How well do first-principles methods describe NiSnF6 (R-3)?

Lattice constant a. Calculations give 5.076 Å with r²SCAN and 5.302 Å with HSE. In the lab it is 5.15 Å (powder, uncertain last digit) and 5.152 Å (diffraction).

Lattice constant c. Calculations give 13.77 Å with HSE and 13.84 Å with r²SCAN. Experiment gives 13.763 Å (diffraction) and 13.76 Å (powder, uncertain last digit).

Volume. Calculations give 13.2 Å³/atom with HSEsol, 14.11 Å³/atom with SevenNet-l3i5 (machine-learned potential), 11.7 Å³/atom with LDA, 12.87 Å³/atom with r²SCAN, 13.98 Å³/atom with HSE, 12.94 Å³/atom with r2SCAN+U, 13.04 Å³/atom with GGA-PBEsol, 12.62 Å³/atom with PBEsol+U, 12.7 Å³/atom with r2SCAN-L, 12.34 Å³/atom with r2SCAN+rVV10, 14.01 Å³/atom with GGA-PBE, 14.23 Å³/atom with MS-PBEl and 13.79 Å³/atom with MACE-MPA-0 (machine-learned potential). Experiment gives 13.18 Å³/atom (diffraction).